DFT results

Co1 O6 Pd1 Zr1 [P312]; r2SCAN; formation energy: -1.68 eV per atom
Fe2GeAs3 [P21]; r2SCAN; formation energy: -0.04 eV per atom
N24 Si17 V1 [Pm]; r2SCAN; formation energy: -1.25 eV per atom
Bi1 O3 Ti1 [Cc]; r²SCAN+U+rVV10; formation energy: -2.41 eV per atom
Hf5 Si5 Y3 [P4/mbm]; r2SCAN; formation energy: -0.78 eV per atom
As1 F1 [P21]; r²SCAN+rVV10; formation energy: -1.52 eV per atom
Ga3 N4 Sc1 [P3m1]; r2SCAN; formation energy: -0.90 eV per atom
CrZn [Fd-3m]; r2SCAN; formation energy: 0.10 eV per atom
Al2 Cu1 P5 Sn2 [I4/mmm]; r²SCAN+rVV10; formation energy: -0.06 eV per atom
Ge2 Te1 [Pmma]; r²SCAN+rVV10; formation energy: 0.00 eV per atom
B1 Co7 Pt2 [Cmcm]; r2SCAN; formation energy: -0.05 eV per atom
Nb1 Pt3 [I4/mmm]; r2SCAN; formation energy: -0.71 eV per atom
Ge1 Mn1 O5 Sr1 [P-3m1]; r²SCAN+U; formation energy: -2.10 eV per atom
Co1 Si1 Te4 [P1], non-spin-polarized; r²SCAN+rVV10; formation energy: -0.11 eV per atom
B1 Fe1 W1 [Pnma]; r2SCAN; formation energy: -0.31 eV per atom
Cr4 K1 O8 [I4/m]; r2SCAN; formation energy: -2.27 eV per atom
Bi1 Mo1 O4 [P21/c]; r²SCAN+rVV10; formation energy: -1.84 eV per atom
Al1 O6 Sn1 Ta1 [P21212]; r²SCAN+rVV10; formation energy: -2.79 eV per atom
Pd3C2 [Immm]; r2SCAN; formation energy: 0.88 eV per atom
epsilon-In2S3; r2SCAN; formation energy: -0.75 eV per atom [expt.: In2S3 (I41/amd): formation enthalpy -355.8 kJ/mol (298 K)]
Ag2 Se1 [Pnma]; r²SCAN+rVV10; formation energy: -0.11 eV per atom [expt.: Ag2 Se1 (P212121): formation enthalpy -9 kcal/mol (298 K)]
Ag1 Cu2 O4 Sb1 [Pm]; r²SCAN+rVV10; formation energy: -0.90 eV per atom
rhombohedral Al4C3 [R-3m]; r²SCAN+rVV10; formation energy: -0.23 eV per atom [expt.: formation enthalpy -207.3 kJ/mol (298 K, solution calorimetry in hydrochloric acid)]
pyrite-type IrN2; r2SCAN; formation energy: 0.47 eV per atom